DFT results

GeMnS₄ in C2/m, no. 12 / DFT (LDA) (remark: doubtful: it relaxed to a cell whose proportions differ from the given one's by over 8%; without LO-TO splitting) / top zone-centre optical mode: 367 cm⁻¹
Sc3GaO in Pm-3m, N substituting for O, 1 in 7 / DFT-PBEsol / electronic density of states near the Fermi level (within about 0.4 eV): 0.575 states/eV per atom
iridium platinum antimonide IrPt₃Sb₈ in R3̄, no. 148, (0001) surface, 11.2 Å thick film / MS-B86bl / theoretical E_g: 0.00 eV
In3GaAlSb5 in Imm2, (100) surface, 9.0 Å film / DFT-PBEsol / theoretical minimum direct energy gap: 0.565 eV
CoPt3 in Pm-3m, Ti substituting for Co, 1 in 8 / DFT (r2SCAN) (remark: doubtful: it includes the strain energy of another functional's geometry) / substitution energy: -3.17 eV
barium gallium germanide Ba₄Ga₃Ge in Pmm2, no. 25, neutral v(Ba) (next to 8 Ba, 5 Ga and 2 Ge), periodic cell with 32 atoms / vdW-DF3-opt2 / electronic density of states near the Fermi level (within about 0.4 eV): 0.886 states/eV per atom
Ti₂AgAl₃ intermetallic in Amm2, no. 38 / DFT (r2SCAN) / electronic density of states near the Fermi level (within about 0.4 eV): 0.530 states/eV per atom / spin polarization near E_F: -4.64 % / maximum atom-resolved spin moment: 0.574 μB
potassium gold bromide K₂AuBr₄ in P4/mmm, no. 123, neutral Br(Au), periodic cell with 28 atoms / hybrid DFT (HSE06) / electronic density of states near the Fermi level (within about 0.4 eV): 0.297 states/eV per atom
Y₃Ru₂Ni intermetallic in P4/mmm, no. 123 / PET-OMat-S (machine-learned potential) / lowest zone-centre optic mode frequency (negative when imaginary): 62.58 cm⁻¹
SrCaPt₂Al₆ intermetallic in Amm2, no. 38 / OFR2 / ΔE_f: -0.70 eV per atom
BaSb2O6 in P-31m / hybrid DFT (HSE06) / volume per atom: 15.8 Å3/atom [experimental value: volume 15.59 Å³/atom (294 K, diffraction)]
Mo₃S₆Se₂V in Cm, no. 8, neutral Va(Se) (site 2 of 2), periodic cell with 24 atoms / GFN1-xTB (tight binding) (remark: doubtful: it relaxed to a cell whose proportions differ from the given one's by over 8%) / electronic density of states near the Fermi level (within about 0.4 eV): 0.606 states/eV per atom
strontium ruthenium osmium oxide SrRuOsO₆ in P312, no. 149, (112̄0) surface, 7.9 Å thick film / DFT-PBEsol / EA: 4.91 eV
gadolinium zirconium oxide Gd₂ZrO₅ in Cmcm, no. 63, (001) surface, 10.9 Å thick film / DFT-PBEsol / mean nearest-neighbour distance: 2.109 Å / separation of the film's two opposite outermost atomic planes: 9.028 Å / minimum nearest-neighbour distance: 1.975 Å
Pt₅Cu₇ intermetallic in C2/m, no. 12, neutral Oᵢ, 36-atom simulation cell, Pt-rich chemical potentials / DFT-PBEsol / defect formation energy: 0.84 eV
AsCdInS in R3m, no. 160, (112̄0) surface, 12.7 Å thick film / DFT-PBEsol / theoretical E_g: 0.97 eV
hafnium molybdenum silicide HfMoSi in Pnma, no. 62 / DFT (LDA) (remark: doubtful: it includes the strain energy of another functional's geometry) / ΔE_f: -0.73 eV per atom
barium titanium lead oxide Ba₃Ti₂PbO₉ in Amm2, no. 38, neutral v(Ba) (site 2 of 2), periodic cell with 30 atoms / DFT (r2SCAN) / theoretical maximum gap around the Fermi energy: 0.745 eV / theoretical energy gap between occupied and unoccupied states: 0.000 eV
Zn15CdS10Te6 in Cm, close pair / DFT (LDA) / theoretical energy gap between occupied and unoccupied states: 0.032 eV
cubic Laves phase Co₂Y in Fd3̄m, no. 227, Hf(Y), substituted fraction x = 1/8 / DFT-PBEsol / electronic density of states near the Fermi level (within about 0.4 eV): 1.268 states/eV per atom / spin polarization near E_F: -38.09 % / total spin magnetic moment of the cell: 10.2 μB / maximum atom-resolved spin moment: 0.804 μB
zirconium germanide ZrGe in Cmcm, no. 63, (010) surface, 10.1 Å thick film / DFT (r2SCAN) / electronic density of states near the Fermi level (within about 0.2 eV): 0.600 states/eV per atom
V₅Mo₄Rh intermetallic in P4/mmm, no. 123, (101) surface, 8.9 Å thick film / r²SCAN+SOC / electronic density of states near the Fermi level (within about 0.2 eV): 0.889 states/eV per atom
palladium silicide Pd₂Si in Fm3̄m, no. 225 / DFT-PBEsol / electronic density of states near the Fermi level (within about 0.4 eV): 0.449 states/eV per atom
Mn6GeSi in P4/mmm, neutral Ge-on-Mn antisite (next to 8 Mn and 4 Si), 32-atom cell, from the pure elements / DFT (r2SCAN) (remark: doubtful: the cells may be in different spin or electronic states, so their differences needn't come from the stated change) / defect formation energy: -0.49 eV